Computed values

r²SCAN+rVV10 predicts that AlSbI5 [C2] has a theoretical minimum vertical gap between the valence and conduction bands of 1.92 eV.
r²SCAN+rVV10 predicts that ScPtP [Pnma] has a LSPR quality factor −ε′/ε″ (λ = 1550 nm) of 0.00, a spectral reflectance at 1550 nm of 47 % and a polarization-dependent reflectance difference (1550 nm) of 6 points.
r2SCAN gives Nd2UO6 [Immm] (remark: without LO-TO splitting) a highest phonon wavenumber at q = 0 (without LO–TO splitting) of 641 cm⁻¹.
r²SCAN+D4 predicts that antimony sulfobromide [#11] has a ρ$_{calc}$ of 4.44 g cm⁻³. Experimentally, SbSBr (Pnma) has a density of 4.94 g/cm³ (298 K, X-ray).
r2SCAN predicts that Na$_{2}$CaGeO$_{4}$ [#198] has an ε$_{∞}$ of 2.83, a frequency of the lowest-lying optical mode of -94 cm⁻¹ and a highest phonon frequency at Γ with the non-analytical term correction of 867 cm⁻¹.
r²SCAN+rVV10 with independent particles and HSE06's gap, where absorption reaches 1 per μm predicts that Li4Mg2ON2 [R3m] has a threshold energy hν for an absorption coefficient of 1 per micron of 2.61 eV.
r2SCAN predicts that KGeSiH [#11] has an atomic volume of 20.8 Å³ per atom.
r2SCAN predicts that SrInGaP$_{2}$ [#186] has an E$_{form}$ of -0.77 eV/atom.
r2SCAN gives Fe3Al [Fm-3m] a ρ$_{calc}$ of 6.67 g cm⁻³, an atomisation energy per atom of 4.54 eV/atom and a Fermi-level density of states of 1.13 per eV per atom. Measurements on Fe3Al (Fm-3m) find a density of 6.7 g/cm³.
r²SCAN+rVV10 gives CaLu2Te2Br4 [C2/m] a theoretical band-gap energy of 2.11 eV.
phonons alone in PBEsol, at 300 K, with spin-orbit coupling predicts that Ba$_{2}$PtIrN$_{2}$ [#47] has a phonon-limited electrical resistivity at room temperature including spin-orbit coupling of 5.94 μΩ-cm and an electronic mean free path ℓ at room temperature with spin–orbit interaction of 30.5 nm.
r²SCAN+D4 gives tungsten dioxydichloride [#42] a theoretical Kane energy parameter of the lowest vertical band-to-band transition of 1.43 eV.
phonons alone in PBEsol, at 300 K, with spin-orbit coupling gives Pd$_{2}$Hg [#71] a phonon-limited electrical resistivity at room temperature including spin-orbit coupling of 2.95 μΩ-cm and an electronic mean free path ℓ at room temperature with spin–orbit interaction of 35.0 nm.
r²SCAN+D3 gives (HF)$_{3}$(NF$_{3}$) [#148] an atomic volume of 11.4 Å³ per atom.
optB88-vdW predicts that HgBi2Po2Te2 [R-3m] has a ρ$_{calc}$ of 8.87 g cm⁻³ and a Fermi-level density of states of 0.07 per eV per atom.
PBEsol predicts that Ti$_{2}$B$_{2}$C [#194] has a ρ$_{calc}$ of 4.77 g cm⁻³ and a Fermi-level density of states of 0.10 per eV per atom.
r2SCAN gives MgGa$_{2}$ [#189] an E$_{form}$ of -0.12 eV/atom. Experimentally, MgGa2 (phase not stated) has a formation enthalpy of -34.2 kJ/mol, or -0.11815 eV/atom (referred to solid Mg and solid Ga).
r2SCAN predicts that HfCuGeP [#129] has a ρ$_{calc}$ of 9.33 g cm⁻³, an energy above the convex hull of competing phases of 58 meV/atom, an atomisation energy per atom of 5.04 eV/atom and a Fermi-level density of states of 0.11 per eV per atom.
HSE06 gives palladium thiophosphate [#164] a magnetic moment per atom of 0.00 μ_B/atom.
r²SCAN+rVV10, from the Fermi surface predicts that Y2Tl3O2 [I4/mmm] has a mean intraband plasma frequency of 5.36 eV.
r2SCAN gives scandium monosulfide [#187] a magnetic moment per atom of 0.43 μ_B/atom.
PBEsol gives YPdCu$_{4}$ [#216] an ω$_{log}$ of 15.8 meV and a λ⟨ω²⟩ of 113 meV².
r2SCAN gives AgMo$_{6}$Se$_{2}$S$_{6}$ [#148] a magnetic moment per atom of 0.00 μ_B/atom.
r2SCAN predicts that β-VO(PO4) [Pnma] has a ρ$_{calc}$ of 3.23 g cm⁻³ and an atomisation energy per atom of 5.61 eV/atom.
r2SCAN gives LiMgAgIn [#216] an energy width ΔE of the transparent range above the lowest plasmon resonance of 0.00 eV, a hyperbolic bandwidth of 0.00 eV, a chroma √(a*² + b*²) of 18, a lightness L* of 77, a CIELAB a* of -9 and a yellowness (b*) of -16.
G0W0 from r²SCAN predicts that α-ZrNCl [Pmmn] has a minimum direct band gap E$_{g}$ (G0W0 on r2SCAN) of 3.15 eV and a lowest direct bandgap relative to the fundamental bandgap (one-shot GW from r2SCAN) of 0.00 eV. In the lab, ZrNCl (R-3m) shows a smallest direct gap of 3.4 eV (at an unstated temperature, by optical absorption).
r2SCAN gives sodium scandium tetrafluoride [#125] an atomic volume of 11.6 Å³ per atom. Experiment gives NaScF4 (P31) a volume of 12.50 Å³/atom (293 K, diffraction).
an independent-particle absorption spectrum (r²SCAN, shifted to HSE06's gap) gives Ba$_{3}$CaMoO$_{7}$ [#10] a refractive-index anisotropy at 589 nm of 0.026, a real part of the complex refractive index at 589 nm of 2.18 and a theoretical absorption onset relative to the band gap of 0.37 eV.
r²SCAN+rVV10 predicts that NaSb(PO$_{4}$)$_{2}$ [#12] has a total (electronic + ionic) dielectric constant of 7.5.
r2SCAN gives BaFeO$_{2}$F [#123] a ρ$_{calc}$ of 6.15 g cm⁻³, an energy above the convex hull of competing phases of 127 meV/atom and an atomisation energy per atom of 5.29 eV/atom.
r2SCAN gives KBi$_{2}$O$_{2}$F$_{3}$ [#129] a magnetic moment per atom of 0.00 μ_B/atom.
r²SCAN+D4 predicts that Ho(IO$_{3}$)$_{3}$ [#14] (remark: 4f levels left out) has a theoretical minimum vertical gap between the valence and conduction bands of 3.84 eV.